DFT results

Compound & Symmetry & System & Theory & Remark & Result & measured \\
\hline
Cu$_2$SSe & P$\bar{6}$m2 & - & AM05 & - & mean atomic volume 15.6 Å³ per atom & - \\
Cs$_2$Ge$_2$Cl$_3$Br$_3$ & Cm & - & DFT-LDA & - & formation energy -1.48 eV/atom & - \\
LiNbO$_3$ & P4mm & - & DFT (PBEsol) & - & a 3.899 Å; c-axis length 4.088 Å; volumetric mass density 3.950 g/cm^3; average distance from each atom to its closest neighbor 1.924 Å & LiNbO3 (trigonal, R3c): density 4.64 g/cm³ (X-ray density) \\
Th$_2$N$_2$BrCl & P2$_1$/m & (001) biaxial strain, ε = -1.5% & DFT (PBEsol) & - & theoretical band gap 2.22 eV & - \\
zinc-blende CdS & F-43m & +2% uniaxial strain along [001] & PBE+D3 & - & elastic strain energy 0.846 meV per atom; stress along the uniaxial loading direction (positive for tension) 0.548 GPa & - \\
cubic SrTiO$_3$ & Pm$\bar{3}$m & (001) biaxial strain, ε = +1% & DFT (r2SCAN) & - & elastic strain energy 2.624 meV per atom; avg. in-plane stress (+ = tension) 3.767 GPa & - \\
rubidium tetrachloroplatinate (Rb2PtCl4) & P4/mmm, no. 123 & +1% uniaxial strain along [110] & DFT (PBE) & - & mean atomic volume 32.5 Å³ per atom & - \\
TiWO$_5$ & Amm2 & (001) biaxial strain, ε = +1.2% & DFT (PBEsol) & doubtful: the average over energy may be far from the value at the Fermi level itself, and can even change the other way & near-Fermi-level density of states (DOS, window half-width ≈ 0.2 eV) 0.085 states/eV per atom & - \\
WCo5 & Pmmm & - & DFT (PBEsol) & - & near-Fermi-level density of states (DOS, window half-width ≈ 0.2 eV) 1.171 states/eV per atom; spin polarisation near the Fermi level -43.62 %; maximum spin magnetic moment on a single atom 1.511 μB & - \\
GeSiO$_4$ & Pc & - & DFT-LDA & - & theoretical band gap 4.06 eV & - \\
LuYIn$_4$Ga$_2$ & Pmm2 & (001) biaxial strain, ε = +1% & vdW-DF-C09 & - & mean atomic volume 22.3 Å³ per atom & - \\
TiO$_2$ & P6$_2$22 & pressure: 6 GPa & r2SCANh & - & theoretical band gap 4.98 eV & TiO2 (phase not stated) at ambient pressure: band gap 3.2 eV (pure) \\
Ti2VWMn4 & R-3m & - & DFT (PBEsol) & - & mean atomic volume 12.4 Å³ per atom & - \\
orthorhombic BaTiO$_3$ & - & - & WC & - & mean atomic volume 12.8 Å³ per atom & volume 12.87 Å³/atom (diffraction) \\
Al$_3$GaO$_6$ & R32 & - & PBE0@PBE & - & theoretical band gap 7.39 eV & Al3GaO6 (alloy, R-3c): band gap 7.88 eV (film, XPS energy-loss onset) \\
NbSi$_3$C$_2$Ge$_2$ & P3m1 & pressure: 4 GPa & DFT (PBE) & - & near-Fermi-level density of states (DOS, window half-width ≈ 0.2 eV) 0.262 states/eV per atom & - \\
HfZrGe$_2$O$_8$ & C2/m & - & DFT (PBEsol) & without LO-TO splitting & top zone-centre optical mode 733 cm-1 & - \\
Sn$_4$S$_7$Se & Cm & +2% strain along the [001] axis, no transverse cell relaxation & DFT-LDA & - & average electron effective mass 0.33 m_0 & - \\
Al$_2$PAs & P3m1 & - & DFT (PBE) & - & mean atomic volume 22.2 Å³ per atom & - \\
scheelite-type HfGeO$_4$ & - & - & r2SCAN+SOC & - & theoretical band gap 4.99 eV & - \\
RhPtCuAl & F$\bar{4}$3m & - & WC & - & near-Fermi-level density of states (DOS, window half-width ≈ 0.2 eV) 0.700 states/eV per atom; Fermi velocity averaged over the Fermi surface 3.964 10⁵ m/s & - \\
Ag3Au & Pm-3m & on the lattice of Ag3In & optB88-vdW & - & wavenumber of the lowest-lying optical phonon at the Brillouin zone centre (negative if imaginary) 83.59 cm-1 & - \\
YBaCuRuO$_5$ & P4mm & (001) biaxial strain, ε = -0.8% & DFT (PBEsol) & - & a 3.870 Å; c-axis length 7.514 Å; volumetric mass density 6.949 g/cm^3; average distance from each atom to its closest neighbor 2.079 Å; minimum first-shell distance around Y 2.332 Å; maximum first-shell bond length around yttrium 2.464 Å & - \\
Pb2P2S7 & C2 & +1% uniaxial strain along [001], other dimensions held & DFT (PBEsol) & doubtful & average electron effective mass 1.11 m_0 & - \\